DFT results

Calculations on HfTe5 in Cmcm with r²SCAN+rVV10 yield a density of 6.719 g/cm³, a mean distance to the nearest neighbour of 2.879 Å, a lattice constant a of 3.980 Å, a lattice constant b of 14.73 Å, a lattice constant c of 13.77 Å and a mean distance from the Hf site to its 8 nearest neighbours of 2.957 Å. Experiment gives it a density of 6.858 g/cm³ (X-ray lattice constants) and a = 3.974, b = 14.492, c = 13.73 Å (diffraction, on the paper's own axes).

With PBEsol, we obtain for lead tin zinc sulfide (Pb2SnZnS4) in Pm (pressure: 8 GPa) a volume of 22.0 Å³ per atom.

Calculations on Cu4PdSn intermetallic in C2 with HSE06 yield a volume of 14.1 Å³ per atom.

Calculations on potassium zirconium chloride (KZrCl3) in P6_3/mmc with SCAN (remark: doubtful) yield a density of states within about 0.2 eV of the Fermi level of 0.397 states/eV per atom.

With PBEsol, we obtain for NaScSn2O6 in R3 (remark: without LO-TO splitting) a top optical phonon of 686 cm⁻¹.

With SevenNet-0 (machine-learned potential), we obtain for Cr2Ir3Cu intermetallic in P4/mmm an energy of formation of -0.12 eV per atom.

Calculations on Hf4WN4 in I4/m with MS2 (remark: doubtful: it includes the strain energy of another functional's geometry) yield an energy of formation of -1.47 eV per atom.

Calculations on TiPdAu intermetallic in I4mm (ε_[110] = -3%, uniaxial) with PBEsol+DMFT yield a largest lasting moment of a d shell in the paramagnet of 0.144 μB, a largest instantaneous moment of a d shell of 1.609 μB and a mass enhancement of the quasiparticles of 1.162.

Calculations on lithium niobium vanadium sulfide (Li2NbVS4) in P-6m2 with r²SCAN yield a shear modulus (Hill average) of 61.77 GPa, a Young's modulus (Hill average) of 149.3 GPa, an elastic constant C11 of 198.9 GPa, an elastic constant C12 of 52.54 GPa and an elastic constant C13 of 34.17 GPa.

Calculations on Li2Bi2O2SSe in P4mm with LDA (remark: doubtful) yield a hole mass (harmonic mean over directions) of 0.770 m_e.

Calculations on lead strontium tantalum sulfide (Pb3SrTa2S9) in P-3m1 with GW (G0W0@r²SCAN) yield a calculated band gap of 1.42 eV.

Calculations on lutetium germanide (LuGe3) in Cmcm with HSE06 yield a calculated band gap of 0.00 eV.